Crystal; Space group; Case; Theory; Remark; Result; experiment
S7 Se1 Ti2 Zr2; P3m1; on the lattice of Hf2Zr2S7Se; HSE03; -; "onset of strong absorption (10 per μm) 1.862 eV; reflectance at 589 nm 35.74 %; refractive index at 589 nm 3.759; extinction coefficient at 589 nm 0.866; refractive index at 193 nm 1.840; extinction coefficient at 193 nm 1.785"; -
Be2 Cd3 Se4 Te1; R3m; -; BEEF-vdW; doubtful: the gap is so narrow that the bands may be crossed or inverted; calculated smallest direct gap 0.123 eV; -
Sn2Pb3Si3 (tin lead silicide); Amm2; +1.5% biaxial strain in the (001) plane, other dimensions held; DFT (PBEsol); -; "energy relative to the unstrained cell 4.126 meV/atom; mean in-plane stress, positive in tension 1.397 GPa"; -
ScInS2 (scandium indium sulfide); P-3m1; -; DFT (PBEsol); -; bulk modulus 53 GPa; -
Nb2P3; C2/m; -; hybrid DFT (HSE06); -; calculated band gap 0.00 eV; -
Hf2Ga3 intermetallic; Cmcm; -0.75% uniaxial strain along [010]; DFT (PBEsol); -; "density of states within about 0.2 eV of the Fermi level 0.369 states/eV per atom; uniaxial stress, positive in tension -1.398 GPa"; -
In8 O8 S1 Te3; P4/mmm; -; DFT (PBEsol); -; density of states within about 0.4 eV of the Fermi level 0.229 states/eV per atom; -
DyLuNi2Ga4; Amm2; -; MACE-MPA-0 (machine-learned potential); not the ground state; bulk modulus 92 GPa; -
P; Im-3m; -; HSE06+D3(BJ); -; calculated band gap 0.00 eV; P (black phosphorus (orthorhombic, layered), Cmce): band gap = 0.26 eV (77 K, scanning tunnelling spectroscopy)
thortveitite-type In2Ge2O7; C2/m; +4.5% shear strain between [001] and [010]; DFT (PBEsol); -; calculated band gap 1.96 eV; unstrained In2Ge2O7 (C2/m): band gap = 4.43 eV
VTiMoS6; P3m1; -; rVV10; -; volume 18.6 Å³ per atom; -
Sr2Cu2O5; Pbam; -; DFT-LDA; -; density of states within about 0.4 eV of the Fermi level 0.634 states/eV per atom; -
Pb4CdTe5 (lead cadmium telluride); I4/mmm; -2% biaxial strain in the (001) plane; hybrid DFT (HSE06); -; strain normal to the (001) plane 0.369 %; -
MoRu3Si2; P4/mmm; -; SevenNet-l3i5 (machine-learned potential); -; "elastic constant C44 71.51 GPa; Poisson's ratio (Hill average) 0.384; longitudinal speed of sound in a polycrystal 6.415 km/s; transverse speed of sound in a polycrystal 2.782 km/s; elastic Debye temperature 393.0 K"; -
Sc2Si4O11; P-1; -; r2SCAN+D3(BJ); doubtful; hole mass (harmonic mean over directions) 5.640 m_e; -
Zn2MoO4 (zinc molybdenum oxide); C2/c; +1.2% uniaxial strain along [010]; DFT (r2SCAN); -; calculated band gap 0.79 eV; -
Al1 As6 In6 P1; R3m; -2% biaxial strain in the (0001) plane; DFT (r2SCAN); -; volume 26.5 Å³ per atom; -
Ag3 F3 O3 Te1; R3; -; SevenNet-0 (machine-learned potential); doubtful: it relaxed to a cell whose proportions differ from the given one's by over 8%; volume 15.5 Å³ per atom; -
Sc2In3AlN6 (scandium indium aluminum nitride); P3m1; -; WC; -; calculated band gap 0.96 eV; -
AlB2-type TaB2; P6/mmm; -; rev-vdW-DF2; -; bulk modulus 305 GPa; bulk modulus = 336.3 GPa (AlB2-type hexagonal, powder, equation of state from high-pressure X-ray diffraction)
Ti6SnBi2 intermetallic; P-62m; -; HISS; -; volume 19.3 Å³ per atom; -
Mo4 S1 Se6 Te1; Cm; -; GFN1-xTB (tight binding); doubtful: it relaxed to a cell whose proportions differ from the given one's by over 8%; hole mass (harmonic mean over directions) 1.153 m_e; -
PdBiSn intermetallic; R3m; -; MS-PBEl; doubtful: it includes the strain energy of another functional's geometry; energy of formation -0.17 eV per atom; -
NaCaInF6; P3; -; DFT-LDA; -; calculated band gap 4.27 eV; -
CoMoIrRh intermetallic; Pmmm; -; DFT-LDA; -; energy of formation -0.18 eV per atom; -
Y2Se3 (yttrium selenide); P-3m1; -; hybrid DFT (HSE06); -; mean electron mass 0.38 electron masses; -
Sc2PdCu2 intermetallic; I4/mmm; -; PET-MAD-S 1.6 (machine-learned potential); -; "elastic constant C44 48.68 GPa; Poisson's ratio (Hill average) 0.301; longitudinal speed of sound in a polycrystal 4.880 km/s; transverse speed of sound in a polycrystal 2.604 km/s; elastic Debye temperature 343.1 K"; -
RuPtCoAl3; P4mm; +1.5% biaxial strain in the (001) plane; PET-OMat-S (machine-learned potential); -; volume 13.6 Å³ per atom; -
Ba2ZnUO6 (barium zinc uranium oxide); Fm-3m; -; r2SCAN0; -; calculated band gap 4.66 eV; -
MgGaF5 (magnesium gallium fluoride); C2/c; -; MACE-MPA-0 (machine-learned potential); without LO-TO splitting; top optical phonon 593 cm⁻¹; -
ZrRh8 intermetallic; I4/mmm; -; GFN1-xTB (tight binding); -; lowest optical phonon at the zone centre (negative if imaginary) 65.50 cm⁻¹; -
PbMn2F6 (lead manganese fluoride); P-31m; -; WC; doubtful; hole mass (harmonic mean over directions) 2.895 m_e; -